{"formula": "bcc iron", "xc": "WC", "electronic density of states near the Fermi level (within about 0.2 eV) [states/eV per atom]": 0.949, "average electron speed at the Fermi level [10⁵ m/s]": 4.210, "degree of spin polarisation around EF [%]": 43.26, "maximum local spin moment [Bohr magnetons]": 2.109, "experiment": "ordered moment = 2.18 μB (for Fe, spin moment, 3d plus 4s, neutron diffraction)"}
{"formula": "La2NiVO6", "sg": "P21/c, no. 14", "xc": "DFT-r2SCAN", "magnetic moment [Bohr magnetons per atom]": 0.3}
{"formula": "In2GaAl3P2N4", "sg": "P1", "xc": "DFT-PBE", "electron band mass [m_0]": 0.16}
{"formula": "Ca4MoCr3O12", "sg": "P1, no. 1", "xc": "DFT-r2SCAN", "magnetic moment [Bohr magnetons per atom]": 0.1}
{"formula": "MoReSe4", "sg": "P-6m2", "case": "on the lattice of MoReS4", "xc": "rVV10", "average distance from each atom to its closest neighbor [Å]": 2.536, "mean distance d_avg of the 3 nearest atoms from the Se site [Å]": 2.536}
{"formula": "calcite-type iron carbonate", "case": "on the lattice of MgCO3", "xc": "DFT (LDA)", "magnetic moment [Bohr magnetons per atom]": 0.8}
{"formula": "α-lithium oxide", "case": "+3.6% biaxial strain in the (110) plane, other dimensions held", "xc": "DFT-r2SCAN", "remark": "doubtful; without LO-TO splitting", "highest-frequency Γ mode without LO–TO splitting [cm-1]": 459, "experiment": "unstrained Li2O (antifluorite, Fm-3m): highest zone-centre phonon = 520 cm⁻¹ (powder, Raman spectroscopy)"}
{"formula": "Cd7S6Se", "sg": "R3m", "case": "-1% biaxial strain in the (0001) plane", "xc": "DFT-PBE", "harmonic average of the effective mass of holes over crystal directions [m_0]": 0.369, "energy difference ΔE with respect to the unstrained lattice [meV per atom]": 1.835, "average of the two in-plane principal stresses (tension taken as positive) [GPa]": -0.931}
{"formula": "Sn5MgO6", "sg": "P4mm, no. 99", "case": "+0.75% biaxial strain in the (001) plane", "xc": "r²SCAN+D3(BJ)", "perpendicular strain ε⊥ along the (001) normal [%]": -0.722}
{"formula": "WNbS3Se", "sg": "P3m1, no. 156", "xc": "PBE+D3(BJ)", "cell volume per atom [Å3/atom]": 19}
{"formula": "TiTaC2", "sg": "Pmmn, no. 59", "case": "+1.6% uniaxial strain along [100]", "xc": "WC", "calculated band-gap energy [eV]": 0.0}
{"formula": "KO3Cl", "sg": "Pnma", "xc": "MACE-MPA-0 (machine-learned potential)", "cell volume per atom [Å3/atom]": 19, "experiment": "volume = 17.35 Å³/atom (296 K, diffraction)"}
{"formula": "corundum-type rhodium(III) oxide", "case": "-0.8% biaxial strain in the (0001) plane", "xc": "DFT-r2SCAN", "harmonic average of the effective mass of holes over crystal directions [m_0]": 2.936, "energy difference ΔE with respect to the unstrained lattice [meV per atom]": 1.466, "average of the two in-plane principal stresses (tension taken as positive) [GPa]": -2.769}
{"formula": "RbNaLi2Cl6", "sg": "Pmm2", "case": "at 4.5 GPa", "xc": "DFT-PBE", "calculated band-gap energy [eV]": 0.0}
{"formula": "WSeTe", "case": "two-dimensional (2D) nanosheet", "xc": "DFT-HSE06", "remark": "doubtful", "ionization potential [eV]": 5.7}
{"formula": "MgRuSb2", "sg": "R3m, no. 160", "xc": "r²SCAN+rVV10", "electronic density of states near the Fermi level (within about 0.2 eV) [states/eV per atom]": 0.712, "average electron speed at the Fermi level [10⁵ m/s]": 4.130}
{"formula": "YbMn2Sb2", "sg": "P-3m1", "case": "-1% biaxial strain in the (0001) plane", "xc": "DFT-PBE", "maximum local spin moment [Bohr magnetons]": 4.159, "experiment": "unstrained YbMn2Sb2 (trigonal CaAl2Si2-type, P-3m1): ordered moment = 3.6 μB (for Mn, neutron diffraction)"}
{"formula": "WTiGe2", "sg": "Pmm2", "xc": "PET-MAD-S 1.6 (machine-learned potential)", "min. optical phonon freq. at Γ (imag. as negative) [cm-1]": 124.9}
{"formula": "PbSi7C4", "sg": "P3m1, no. 156", "xc": "rev-vdW-DF2", "density [g/cc]": 4.380, "average distance from each atom to its closest neighbor [Å]": 2.009, "a-axis lattice constant [Å]": 3.160, "lattice parameter c [Å]": 19.81, "Pb-site bond distance averaged over the first neighbor shell [Å]": 2.863}
{"formula": "NbNiV2Si4", "sg": "Pmm2, no. 25", "xc": "DFT-PBEsol", "cell volume per atom [Å3/atom]": 13}
{"formula": "TaNbN2", "sg": "Pm, no. 6", "xc": "PET-OMAD-S (machine-learned potential)", "E_f [eV atom⁻¹]": -1.4}
{"formula": "VNbCN", "sg": "P3m1, no. 156", "xc": "RPBE", "remark": "doubtful: it includes the strain energy of another functional's geometry", "E_f [eV atom⁻¹]": -0.5}
{"formula": "Rb3Ge3Br2ClI6", "sg": "Cm, no. 8", "case": "+1.5% biaxial strain in the (001) plane", "xc": "DFT-PBE", "harmonic average of the effective mass of holes over crystal directions [m_0]": 0.045}
{"formula": "gadolinium oxytelluride", "sg": "I4/mmm, no. 139", "xc": "DFT-PBEsol", "cell volume per atom [Å3/atom]": 19, "experiment": "volume = 19.67 Å³/atom (diffraction)"}